TiIr7 (Fm-3m), biaxial ε∥ = -2%, (001) plane by PET-OMat-S (machine-learned potential) (remark: without LO-TO splitting) -> highest zone-center phonon frequency 223 cm⁻¹
CdNbPt2 (P4/mmm) by hybrid DFT (HSE06) (remark: without LO-TO splitting) -> highest zone-center phonon frequency 232 cm⁻¹
ordered Ga0.75Al0.25P0.25As0.75 (P3m1), under biaxial strain of +2% in the (0001) plane, other dimensions fixed by hybrid DFT (HSE06) (remark: without LO-TO splitting) -> highest zone-center phonon frequency 374 cm⁻¹
GeBi2Te4 (R-3m), -3.6% [1-100] uniaxial strain by r2SCAN+rVV10 (remark: without LO-TO splitting) -> highest zone-center phonon frequency 157 cm⁻¹ [observed: unstrained GeBi2Te4 (R-3m): highest zone-centre phonon 152 cm⁻¹ (single crystal, 300 K, Raman scattering)]
Zr2InC (R3m) by DFT (PBEsol) (remark: without LO-TO splitting) -> highest zone-center phonon frequency 585 cm⁻¹
YSc2InN (P4/mmm) by DFT (r2SCAN) (remark: without LO-TO splitting) -> highest zone-center phonon frequency 472 cm⁻¹
Y3Au2Ga (P4/mmm), +1.5% uniaxial strain along [100] by MACE-MPA-0 (machine-learned potential) (remark: without LO-TO splitting) -> highest zone-center phonon frequency 143 cm⁻¹
ordered GaSe0.5S0.5 (R3m), +0.5% [1-100] uniaxial strain by SevenNet-l3i5+D3(BJ) (machine-learned potential) (remark: without LO-TO splitting) -> highest zone-center phonon frequency 313 cm⁻¹ [observed: unstrained GaSe0.5S0.5 (alloy, layered hexagonal, P63/mmc): highest zone-centre phonon 340 cm⁻¹ (Raman spectroscopy)]
InNbO4 (P2/c), under 2 GPa by hybrid DFT (HSE06) (remark: without LO-TO splitting) -> highest zone-center phonon frequency 834 cm⁻¹ [observed: InNbO4 (P2/c) at ambient pressure: highest zone-centre phonon 817 cm⁻¹ (powder, Raman spectroscopy)]
ZnNi2Si2 (I4/mmm) by PET-OMat-S (machine-learned potential) (remark: without LO-TO splitting) -> highest zone-center phonon frequency 519 cm⁻¹
MgPb2SnSe4 (C2/m) by PET-OMat-S (machine-learned potential) (remark: without LO-TO splitting) -> highest zone-center phonon frequency 184 cm⁻¹
KCoTe2 (R3m), using the KCoSe2 cell parameters by PET-OMat-S (machine-learned potential) (remark: without LO-TO splitting) -> highest zone-center phonon frequency 268 cm⁻¹
ZrS2 (C2/m) by DFT (r2SCAN) (remark: without LO-TO splitting) -> highest zone-center phonon frequency 400 cm⁻¹ [observed: ZrS2 (1T trigonal, P-3m1): highest zone-centre phonon 334 cm⁻¹ (300 K, micro-Raman spectroscopy)]
Pb2AlTaO6 (Fm-3m) by hybrid DFT (HSE06) (remark: without LO-TO splitting) -> highest zone-center phonon frequency 848 cm⁻¹
Co3Ag2Ru3 (P3m1), using the Co3Ag2Cu3 cell parameters by DFT (PBEsol) (remark: doubtful; without LO-TO splitting) -> highest zone-center phonon frequency 320 cm⁻¹
SrSeO4 (I41/amd) by DFT (r2SCAN) (remark: without LO-TO splitting) -> highest zone-center phonon frequency 885 cm⁻¹
PtHg2Zn3 (P4/mmm) by DFT (LDA) (remark: doubtful: it relaxed to a cell whose proportions differ from the given one's by over 8%; without LO-TO splitting) -> highest zone-center phonon frequency 198 cm⁻¹
Na2TaBiO6 (R3), biaxial ε∥ = +1.6%, (10-10) plane by DFT (r2SCAN) (remark: without LO-TO splitting) -> highest zone-center phonon frequency 806 cm⁻¹
CuGeTe (Pmn21) by PET-MAD-S 1.6 (machine-learned potential) (remark: without LO-TO splitting) -> highest zone-center phonon frequency 196 cm⁻¹
Ga2AlPAs2 (Imm2) by DFT (r2SCAN) (remark: without LO-TO splitting) -> highest zone-center phonon frequency 419 cm⁻¹
Ga3B2P5 (R3m) by PET-OMat-S (machine-learned potential) (remark: without LO-TO splitting) -> highest zone-center phonon frequency 747 cm⁻¹
FeB-type TiSi by PET-MAD-S 1.6 (machine-learned potential) (remark: without LO-TO splitting) -> highest zone-center phonon frequency 448 cm⁻¹
BaZnGe (P63/mmc), on the lattice of CaZnGe by DFT (PBEsol) (remark: without LO-TO splitting) -> highest zone-center phonon frequency 251 cm⁻¹
ZrIrAuZn (I-4m2) by PET-OMat-S (machine-learned potential) (remark: without LO-TO splitting) -> highest zone-center phonon frequency 207 cm⁻¹